Calculations on Mg2ZnO3 (space group P-3m1) with HSE06@PBE yield a calculated minimum direct energy gap of 5.089 eV.

Calculations on RhNaO2 (space group No. 166) with SevenNet-l3i5 (machine-learned potential) yield an average volume per atom of 13 Å^3/atom.

Calculations on Pt7NiGe2Si6 (space group Pm) (-0.8% uniaxial strain along [100]) with DFT-LDA yield an average volume per atom of 15 Å^3/atom.

With DFT-LDA, we obtain for ReMoSe4 (space group No. 187) a DOS within ~0.2 eV of EF of 0.548 states/eV per atom.

Calculations on berlinite-type gallium orthophosphate (shear strain of +1.5% between the [1-100] and [0001] directions) with r2SCAN+D3(BJ)-ATM yield a total energy per atom referenced to zero strain of 0.338 meV atom⁻¹ and a shear stress τ of 0.568 GPa.

Calculations on Ti2CaSrO6 (space group No. 99) (biaxial ε∥ = +1.2%, (001) plane) with rigid-ion Morse (force field) (remark: doubtful) yield an average volume per atom of 12 Å^3/atom.

With PET-OMat-S+D3(BJ) (machine-learned potential), we obtain for zinc germanium arsenide (space group No. 33) an average volume per atom of 23 Å^3/atom. When ZnGeAs2 (I-42d) is measured, the volume is 22.40 Å³/atom (diffraction).

With PET-OMAD-S (machine-learned potential), we obtain for Sn3Mg5Na2 (space group No. 139) a ΔHf of -0.2 eV/atom.

Calculations on epsilon-dititanium nitride (space group No. 136) with r2SCAN meta-GGA yield a DOS within ~0.2 eV of EF of 0.453 states/eV per atom, a G_VRH of 121.8 GPa, an isotropic Young's modulus in the Voigt–Reuss–Hill (VRH) scheme of 307.8 GPa, an elastic stiffness c11 of 309.2 GPa, an elastic stiffness c12 of 214.4 GPa and an elastic stiffness c13 of 110.3 GPa.

With SCAN, we obtain for MoAl6O12 (space group No. 148) (shear strain of +3.38% between the [11-20] and [1-100] directions) a calculated bandgap energy of 2.7 eV.

With DFT (PBEsol), we obtain for AlGa4PAs4 (space group No. 8) (biaxial ε∥ = +2.25%, (001) plane) an average volume per atom of 23 Å^3/atom.

With MACE-MPA-0 (machine-learned potential), we obtain for lutetium tantalate (space group No. 115) (remark: without LO-TO splitting) a highest-frequency Γ mode without LO–TO splitting of 656 cm-1.

With RPBE, we obtain for β-silicon nitride (biaxial ε∥ = -0.8%, (0001) plane) an average high-frequency dielectric constant of 4.209. When unstrained Si3N4 (P63/m) is measured, the electronic permittivity is 4.

Calculations on GaInN2 (space group No. 156) (under an applied pressure of 6 GPa) with PBE0@PBE yield a calculated bandgap energy of 2.2 eV. As measured, In0.5Ga0.5N (alloy, wurtzite, P63mc) has a band gap of 1.75 eV (film, 295 K, optical absorption).

With DFT (PBE), we obtain for Ti5Zr3Si8 (space group No. 25) (under an applied pressure of 4 GPa) a DOS within ~0.4 eV of EF of 0.574 states/eV per atom.

Calculations on B2 cobalt aluminide (space group No. 221) with rSCAN yield an average volume per atom of 11 Å^3/atom.